Calculated properties

CoNiSi2 [Pmc21] (-2.4% biaxial strain in the (001) plane, other dimensions held) was studied in DFT-PBEsol, where its density of states within about 0.2 eV of the Fermi level equals 0.325 states/eV per atom, its energy relative to the unstrained cell equals 19.01 meV/atom and its mean in-plane stress, positive in tension equals -11.35 GPa.
Within DFT (LDA), ReTaB<sub>4</sub> [P-6m2] is found to have a density of states within about 0.4 eV of the Fermi level of 0.283 states/eV per atom.
Within DFT (LDA), BeFe<sub>2</sub>V [Fm-3m] is found to have a volume of 9.7 Å³ per atom.
Be<sub>3</sub>HgS<sub>3</sub>Se [P3m1] was studied in DFT-r2SCAN, where its shear modulus (Hill average) equals 41.64 GPa, its Young's modulus (Hill average) equals 106.3 GPa, its elastic constant C11 equals 129.2 GPa, its elastic constant C12 equals 48.02 GPa and its elastic constant C13 equals 42.46 GPa.
As measured, Co (Fm-3m) has a bulk modulus of 182 GPa (300 K). Within PET-OMat-S (machine-learned potential), fcc cobalt is found to have a bulk modulus of 169 GPa.
Sn5Ge4Si [R3m] was studied in AM05, where its density of states within about 0.2 eV of the Fermi level equals 0.129 states/eV per atom.
PtAu [Pm-3m] was studied in DFT-r2SCAN, where its volume equals 16.6 Å³ per atom.
Experiment gives unstrained InGaO3 (P63/mmc) a volume of 11.42 Å³/atom (diffraction). Within DFT-r2SCAN, InGaO3 [R3c] (+0.8% biaxial strain in the (11-20) plane) is found to have a volume of 11.2 Å³ per atom.
Within rVV10, boron nitride [P6<sub>3</sub>/mmc] ((0001)-plane biaxial strain: +0.5%) is found to have a lowest optical phonon at the zone centre (negative if imaginary) of 35.79 cm⁻¹.
Within PBE0@PBE, a freestanding sheet of GaIn<sub>5</sub>Se<sub>6</sub> (biaxially strained in plane by +1.5%) is found to have a calculated band gap of 2.55 eV.
Within DFT-PBEsol, LaNi2 [Fd-3m] (on the lattice of HfNi2) is found to have a lowest optical phonon at the zone centre (negative if imaginary) of 144.9 cm⁻¹.
Within MACE-MPA-0 (machine-learned potential), CrLu<sub>2</sub>CaO<sub>6</sub> [R-3] (remark: without LO-TO splitting) is found to have a highest zone-center phonon frequency of 607 cm⁻¹.